Simulation summary

PBEsol gives CdZn4Se4Te in R3m (+1.6% biaxial strain in the (11-20) plane, other dimensions held) (remark: without LO-TO splitting) a highest zone-center phonon frequency of 220 cm⁻¹.
In the lab, unstrained HfO2 (monoclinic, P21/c) shows a highest zone-centre phonon of 774 cm⁻¹ (highest Raman-active mode, Raman spectroscopy). PET-MAD-S 1.6 (machine-learned potential) gives t-hafnium dioxide (sheared by +3.6% between the [001] and [110] axes) (remark: without LO-TO splitting) a highest zone-center phonon frequency of 687 cm⁻¹.
SevenNet-l3i5 (machine-learned potential) predicts that ordered MgS0.5Se0.25Te0.25 in I-42m (remark: without LO-TO splitting) has a highest zone-center phonon frequency of 308 cm⁻¹.
PBEsol gives GaAl2P2As in I-4m2 (remark: without LO-TO splitting) a highest zone-center phonon frequency of 438 cm⁻¹.
PBEsol gives KFePb2O6 in R3 (remark: not the ground state; without LO-TO splitting) a highest zone-center phonon frequency of 595 cm⁻¹.
In experiments on BN (hexagonal, AA' stacking, P63/mmc), the highest zone-centre phonon is 1367 cm⁻¹ (infrared spectroscopy). r2SCAN+rVV10 gives boron nitride in Fmm2 (remark: without LO-TO splitting) a highest zone-center phonon frequency of 1373 cm⁻¹.
r2SCAN predicts that B6Si in R-3m (remark: without LO-TO splitting) has a highest zone-center phonon frequency of 985 cm⁻¹.
r2SCAN gives Cs2RbRhF6 in R-3 (remark: doubtful; without LO-TO splitting) a highest zone-center phonon frequency of 541 cm⁻¹.
PET-OMat-S (machine-learned potential) gives Cd5S2Se2Te in R3m (remark: without LO-TO splitting) a highest zone-center phonon frequency of 232 cm⁻¹.
HSE06 predicts that CaCu2Zn2 in I4/mmm (remark: without LO-TO splitting) has a highest zone-center phonon frequency of 197 cm⁻¹.
PET-MAD-S 1.6 (machine-learned potential) gives KClF2 in P63/mmc (remark: without LO-TO splitting) a highest zone-center phonon frequency of 510 cm⁻¹.
HSE06 gives double perovskite MgLa2GeO6 (at p = 10 GPa) (remark: without LO-TO splitting) a highest zone-center phonon frequency of 794 cm⁻¹.
r2SCAN gives Ag2HgSnS4 in I-42m (remark: without LO-TO splitting) a highest zone-center phonon frequency of 335 cm⁻¹.
PET-OMat-S (machine-learned potential) predicts that NbRu3Si2 in P4/mmm (remark: without LO-TO splitting) has a highest zone-center phonon frequency of 393 cm⁻¹.
MACE-MPA-0 (machine-learned potential) predicts that Ba2LaSbO6 in C2/m (remark: without LO-TO splitting) has a highest zone-center phonon frequency of 682 cm⁻¹.
PET-OMAD-S (machine-learned potential) gives Sc4PdNi2Cu in R-3m (sheared by +4.5% between the [0001] and [1-100] axes) (remark: without LO-TO splitting) a highest zone-center phonon frequency of 271 cm⁻¹.
PET-OMat-S (machine-learned potential) gives CoCu5 in P4/mmm (+0.75% [001] uniaxial strain) (remark: without LO-TO splitting) a highest zone-center phonon frequency of 251 cm⁻¹.
AM05 gives CuSi in Immm (remark: without LO-TO splitting) a highest zone-center phonon frequency of 440 cm⁻¹.
Stillinger-Weber (force field) gives Hg6S3Se2Te in P31m (remark: without LO-TO splitting) a highest zone-center phonon frequency of 335 cm⁻¹.
r2SCAN predicts that η-AuSn4 in Ccce (+1.6% [100] uniaxial strain) (remark: without LO-TO splitting) has a highest zone-center phonon frequency of 135 cm⁻¹.
BEEF-vdW gives Co2CrTe4 in P-42m (remark: not the ground state; doubtful; without LO-TO splitting) a highest zone-center phonon frequency of 299 cm⁻¹.
HSE06 predicts that Co3Si in Pm-3m ((111) biaxial strain, ε = +1.5%) (remark: without LO-TO splitting) has a highest zone-center phonon frequency of 304 cm⁻¹.
LDA predicts that HfRhBi in F-43m (remark: without LO-TO splitting) has a highest zone-center phonon frequency of 193 cm⁻¹.
HISS gives iron diphosphide in I4/mcm (remark: without LO-TO splitting) a highest zone-center phonon frequency of 458 cm⁻¹.